DFT results

At the r²SCAN level, Ni2VGa (space group Fm-3m) shows a magnetic moment per atom of 0.0 μB per atom. At the BLYP level, green phase BaSm₂CuO₅ shows a static relative permittivity of 28. Experiment gives it a static permittivity of 16.5 (ceramic, microwave frequency). At the RPBE level, LiGdF₄ (space group I4₁/a) shows a high-frequency dielectric constant of 2.36. According to vdW-DF3-opt2, 2H-MoSe₂ has a bulk modulus K of 51 GPa. As measured, it has a bulk modulus of 45.7 GPa (2H, high-pressure X-ray diffraction). At the rVV10 level, B3 AlAs shows a TO(Γ) frequency of 341 cm⁻¹. When it is measured, the zone-centre TO phonon is 362 cm⁻¹ (300 K). At the SCAN level, wurtz-stannite AgCd₂GaS₄ shows a formation energy from the elements of -0.7 eV atom⁻¹. According to HSE, CuCd(SeO3)2 (space group P21/c) has a formation energy from the elements of -0.9 eV atom⁻¹. According to r²SCAN, Sr2Bi2O5 (space group Pnma) has a formation energy from the elements of -2.1 eV atom⁻¹. According to RPBE, BaNd2ZnO5 (space group I4/mcm) has a static relative permittivity of 39. In the lab, it shows a static permittivity of 22.6 (ceramic, microwave frequency). At the GGA-PBE level, trigonal Se (space group P3221) shows an average volume per atom of 30 A^3/atom. As measured, it has a volume of 27.26 Å³/atom (diffraction). According to LAK, hexagonal Na3Sb (space group P63/mmc) has a cell parameter a of 5.341 Å and a lattice parameter c of 9.474 Å. In experiments on Na3Sb (P63/mmc), a = 5.36, c = 9.5 Å (α, hexagonal). At the HSE06+D3 level, hcp Hf (space group P63/mmc) shows a cell parameter a of 3.169 Å and a lattice parameter c of 4.997 Å. Measurements on it find a = 3.2, c = 5.07 Å (hcp, 298 K). According to r²SCAN0, alpha-Fe2O3 (space group R-3c) has a cell parameter a of 5.012 Å and a lattice parameter c of 13.678 Å. Experimentally, it has a = 5.03, c = 13.76 Å (hematite, powder, natural mineral in iron ore, XRD Rietveld refinement). At the r²SCAN+D3 level, K2NiF4-type Sr₂RuO₄ shows a bulk modulus K of 151 GPa. According to HSEsol, L12 ScPt₃ has an average volume per atom of 15 A^3/atom. In the lab, it shows a volume of 15.50 Å³/atom (diffraction). According to G₀W₀@HSE06 with spin-orbit coupling, spinel MnFe2O4 (space group Fd-3m) (on the r2SCAN+U structure) has a calculated band gap of 2.4 eV. Measurements on MnFe2O4 (Fd-3m) find a band gap of 1.5 eV (nanostructure, 6 nm, diffuse reflectance). At the optB88-vdW level, Fe₂MnGa (space group Fm3̄m) shows a formation energy from the elements of -0.1 eV atom⁻¹. At the HSE level, NaAl₁₁O₁₇ (space group P6₃/mmc) shows a calculated lowest direct bandgap of 6.48 eV. When NaAl11O17 (P63/mmc) is measured, the band gap is 6.0 eV (β-alumina). At the GGA-PBEsol level, SrFe₂As₂ (space group I4/mmm) shows an average volume per atom of 17 A^3/atom. In experiments on it, the volume is 19.04 Å³/atom (diffraction). According to r²SCAN, Heusler Ni₂TiIn has a cell parameter a of 6.067 Å. In experiments on it, a = 6.098 Å (X-ray diffraction). According to HSEsol, Ba₄Ag₃Ge₂₀ (space group Pm3̄n) has an average volume per atom of 23 A^3/atom. Measurements on it find a volume of 23.59 Å³/atom (diffraction). According to r²SCAN0, tetragonal CsAuCl₃ perovskite has a calculated lowest direct bandgap of 2.48 eV. According to GGA-PBE, NbNi3 (space group Pmmn) has a formation energy from the elements of -0.3 eV atom⁻¹. In experiments on NbNi3 (Pmmn), the formation enthalpy is -127.2 kJ/mol (powder, calorimetry). At the HSE level, ZB InP (remark: without LO-TO splitting) shows a highest phonon wavenumber at q = 0 (without LO–TO splitting) of 300 cm⁻¹. As measured, InP (F-43m) has a highest zone-centre phonon of 306.9 cm⁻¹ (zinc blende (B3), confocal micro-Raman). At the GGA-PBE level, Cu2ZnSnS4 (space group I-4) shows an average volume per atom of 20 A^3/atom. Experimentally, it has a volume of 20.02 Å³/atom (293 K, diffraction). At the vdW-DF3-opt2 level, rock-salt EuTe (space group Fm-3m) shows a calculated band gap of 0.0 eV. Experiment gives EuTe (Fm-3m) an optical gap of 2.0 eV (300 K, absorption edge, Eu 4f to 5d). According to vdW-DF2, ferroselite (FeSe₂) has a Fe spin moment of 0.00 Bohr magnetons. At the RPBE level, rock-salt NaBr (remark: without LO-TO splitting) shows a highest phonon wavenumber at q = 0 (without LO–TO splitting) of 104 cm⁻¹. In experiments on NaBr (Fm-3m), the highest zone-centre phonon is 135 cm⁻¹ (film, far-infrared transmission). According to OFR2, CoPt3 (space group Pm-3m) has a shear modulus of a randomly oriented polycrystal of 100 GPa, an E_iso of 266 GPa, a polycrystalline Poisson's ratio ν of 0.324, a C11 of 355 GPa, a C12 of 201 GPa and a C13 of 201 GPa. Experimentally, it has a C11 of 297 GPa (L12 ordered (Cu3Au type), single crystal, 300 K, inelastic neutron scattering). At the SCAN level, L12 ZrRh₃ shows a P-wave velocity of 6.09 km/s, a transverse speed of sound of 3.41 km/s and a Debye characteristic temperature of 455 K. When it is measured, the Debye temperature is 436 K (calorimetric). According to BLYP, chalcopyrite AgGaS2 (space group I-42d) has an average volume per atom of 24 A^3/atom. When it is measured, the volume is 21.30 Å³/atom (diffraction). According to GGA-PBE, BaZnP₂O₇ (space group P1̄) has a high-frequency dielectric constant of 2.94.